Calculated properties

ordered Mg0.5Cd0.5Se (Amm2, orthorhombic) / hybrid DFT (HSE06) / cell volume per atom: 29.2 Å3/atom
Pb2ZrO4 (I4/mmm, tetragonal) / LAK / cell volume per atom: 16.3 Å3/atom
ZrSe3 (Cmcm, orthorhombic), (010) in-plane biaxial strain of -3% / GFN1-xTB (tight binding) (remark: doubtful: it relaxed to a cell whose proportions differ from the given one's by over 8%) / cell volume per atom: 20.8 Å3/atom [experimental value: unstrained ZrSe3 (P21/m): volume 23.89 Å³/atom (diffraction)]
AgAlGeO4 (I-4, tetragonal) / DFT (PBEsol) / cell volume per atom: 14.2 Å3/atom